Simulation summary

DFT-r2SCAN run on Fe5CoAl6 (P2/m) finished: density = 5.61 g cm⁻³, ΔE vs. competing phases = 48 meV per atom, atomisation energy per atom = 4.38 eV per atom, density of states at the Fermi energy = 0.48 per eV per atom
DFT-r2SCAN run on TiLu2O5 (Pnma, #62) finished: density = 7.76 g cm⁻³, ΔE vs. competing phases = -4 meV per atom, atomisation energy per atom = 7.14 eV per atom
DFT-HSE06 run on Zn2GeAs4 (Pnma, #62) finished: calculated VBM–CBM gap = 0.97 eV
DFT-HSE06 run on AgAlTe2 (I-42d) finished: calculated smallest direct band-gap energy E_g,dir = 2.12 eV, calculated energy gap including spin-orbit interaction = 1.91 eV; vs measured: band gap 2.35 eV, band gap 2.27 eV (300 K, room-temperature measurement quoted from Tell et al.)